CrRhAs (P-62m): calculated and measured properties

Volume
- calculated, DFT (r2SCAN): 14.94 Å³/atom
- calculated, DFT (PBE): 14.93 Å³/atom
- lab: 14.58 Å³/atom (diffraction)

Band gap
- calculated, DFT (PBE): 0.00 eV
- calculated, DFT (r2SCAN): 0.00 eV
- lab: 0 eV (a metal, no gap)

Debye temperature
- calculated, DFT (r2SCAN): 380 K
- lab: 232 K (single crystal, calorimetric, T^3 term of the low-temperature heat capacity)